ZnRuY (P-6m2) | PET-OMAD-S (machine-learned potential) (remark: without LO-TO splitting) | highest-frequency Γ mode without LO–TO splitting 247 1/cm
HgSnS$_2$ (C2) | GGA-PBEsol (remark: without LO-TO splitting) | highest-frequency Γ mode without LO–TO splitting 241 1/cm
Be3Hg5S6Se2 (P3m1) | PET-OMat-S (machine-learned potential) (remark: without LO-TO splitting) | highest-frequency Γ mode without LO–TO splitting 617 1/cm
CsMgBiBr6 (P312) | SevenNet-0 (machine-learned potential) (remark: without LO-TO splitting) | highest-frequency Γ mode without LO–TO splitting 187 1/cm
Cs$_2$SiCl$_4$Br$_2$ (I4/mmm) | PET-MAD-S 1.6 (machine-learned potential) (remark: without LO-TO splitting) | highest-frequency Γ mode without LO–TO splitting 406 1/cm
CrNaCsCl$_6$ (P312), in the CsNaMoCl$_6$ lattice | r²SCAN (remark: without LO-TO splitting) | highest-frequency Γ mode without LO–TO splitting 328 1/cm
TaFeCoSi (F-43m) | PET-OMat-S (machine-learned potential) (remark: without LO-TO splitting) | highest-frequency Γ mode without LO–TO splitting 276 1/cm
SnSi$_4$Ge$_2$C (Pm), -1% equibiaxial strain in (001) | PET-OMAD-S (machine-learned potential) (remark: without LO-TO splitting) | highest-frequency Γ mode without LO–TO splitting 742 1/cm
NaHSeO$_4$ (I-4) | SevenNet-l3i5 (machine-learned potential) (remark: without LO-TO splitting) | highest-frequency Γ mode without LO–TO splitting 801 1/cm
Ga4GeSb2Se (I-42m) | SevenNet-0 (machine-learned potential) (remark: without LO-TO splitting) | highest-frequency Γ mode without LO–TO splitting 203 1/cm
Zn$_2$CuY$_3$ (P4/mmm) | HISS (remark: without LO-TO splitting) | highest-frequency Γ mode without LO–TO splitting 160 1/cm
ordered In$_{0.5}$Al$_{0.5}$Bi (P-4m2) | GGA-PBEsol (remark: without LO-TO splitting) | highest-frequency Γ mode without LO–TO splitting 286 1/cm
Sn$_4$Cr (Im-3m), in the CrAl$_4$ lattice | HISS (remark: without LO-TO splitting) | highest-frequency Γ mode without LO–TO splitting 462 1/cm
AlN (F-43m), at 3 GPa | GGA-PBEsol (remark: without LO-TO splitting) | highest-frequency Γ mode without LO–TO splitting 665 1/cm [experimental value: AlN (F-43m): highest zone-centre phonon 646 cm⁻¹ (film, infrared spectroscopic ellipsometry)]
MgSe (P42/mnm) | r²SCAN (remark: without LO-TO splitting) | highest-frequency Γ mode without LO–TO splitting 316 1/cm
AlIr$_2$HfCa (I-4m2) | HSE12s (remark: without LO-TO splitting) | highest-frequency Γ mode without LO–TO splitting 313 1/cm
ordered Cd$_{0.25}$Hg$_{0.75}$Te (Amm2) | r²SCAN (remark: without LO-TO splitting) | highest-frequency Γ mode without LO–TO splitting 141 1/cm
CuCsSe (Cmcm) | GGA-PBEsol (remark: without LO-TO splitting) | highest-frequency Γ mode without LO–TO splitting 332 1/cm
AlIn$_2$As$_2$Sb (I-4m2), pressure: 3 GPa | GGA-PBEsol (remark: without LO-TO splitting) | highest-frequency Γ mode without LO–TO splitting 339 1/cm
ordered Ga$_{0.25}$Al$_{0.75}$Sb$_{0.75}$As$_{0.25}$ (Pmm2) | optB88-vdW (remark: without LO-TO splitting) | highest-frequency Γ mode without LO–TO splitting 335 1/cm
MoSSe (P3m1) | GFN1-xTB (tight binding) (remark: doubtful: it relaxed to a cell whose proportions differ from the given one's by over 8%; without LO-TO splitting) | highest-frequency Γ mode without LO–TO splitting 394 1/cm [experimental value: MoSSe (P3m1): highest zone-centre phonon 442 cm⁻¹ (film, 1 layer, 10 K, Raman)]
FrNa2TaO4 (I-42m) | GGA-PBEsol (remark: without LO-TO splitting) | highest-frequency Γ mode without LO–TO splitting 819 1/cm
InCu4Sn (F-43m) | r²SCAN (remark: without LO-TO splitting) | highest-frequency Γ mode without LO–TO splitting 279 1/cm
Ge2Si2C (R3m), +2.4% biaxial strain in the (0001) plane, other dimensions held | r²SCAN (remark: without LO-TO splitting) | highest-frequency Γ mode without LO–TO splitting 777 1/cm